Within DFT (r2SCAN), HgHf3B4 (space group P-6m2, #187) is found to have a bulk resistivity at room temperature of 10.2 μΩ-cm.

Ru2CaP2 (space group I4/mmm, #139) was studied in DFT (PBEsol), where its bulk resistivity at room temperature equals 15.6 μΩ-cm.

Measurements on HfSiS (P4/nmm) find a resistivity of 33 μΩ cm (PbFCl-type tetragonal, single crystal, in the basal plane, 300 K, electrical transport). HfSiS (space group P4/nmm, #129) was studied in DFT (r2SCAN), where its bulk resistivity at room temperature equals 16.9 μΩ-cm.

Ni2Li3Si2 (space group R-3m, #166) was studied in DFT (r2SCAN), where its bulk resistivity at room temperature equals 8.7 μΩ-cm.

Within DFT (r2SCAN), AlSc3Br3 (space group Pm-3m, #221) is found to have a bulk resistivity at room temperature of 31.1 μΩ-cm.

trigonal dititanium carbide (space group R-3m, #166) was studied in DFT (PBEsol), where its bulk resistivity at room temperature equals 24.0 μΩ-cm.

Within DFT (PBEsol), Al3MgCa2 (space group R-3m, #166) is found to have a bulk resistivity at room temperature of 12.7 μΩ-cm.

Within DFT (r2SCAN), Al3Zr2 (space group Fdd2, #43) is found to have a bulk resistivity at room temperature of 35.7 μΩ-cm.